Calculated properties

When Gd2CuO4 (I4/mmm) is calculated with r²SCAN+D3, with PBEsol+U's ε∞, the static dielectric constant is 19.4. Measurements on Gd2CuO4 (I4/mmm) find a static permittivity of 13.5 (single crystal, in the basal plane, 300 K, infrared reflectance).
When triclinic zinc molybdate is calculated with PBE+D3 (remark: D3 may have made this false), the static dielectric constant is 9.1. As measured, it has a static permittivity of 8.67 (ceramic, microwave frequency).
When ZnTe (F-43m) is calculated with HSE06+D3, the static dielectric constant is 9.5. Experiment gives ZnTe (F-43m) a static permittivity of 9.67 (sphalerite).
We ran revPBE+D3 on DyFeO3 orthoferrite and found that its static dielectric constant is 45.9. As measured, it has a static permittivity of 24.2 (along b, 2 K, LCR meter at 27 kHz).
We ran r²SCAN+D4 on beryllonite (sodium beryllium phosphate) and found that its static dielectric constant is 6.3.
We ran BLYP on sodium sulfate-V and found that its static dielectric constant is 6.3. Measurements on Na2SO4 (Fddd) find a static permittivity of 7.9 (298 K).
We ran HSE06 on rutile magnesium fluoride and found that its static dielectric constant is 5.3. As measured, it has a static permittivity of 5.5.
When 3C-silicon carbide is calculated with r2SCAN, the static dielectric constant is 9.8. In the lab, it shows a static permittivity of 9.72 (zincblende, low frequency).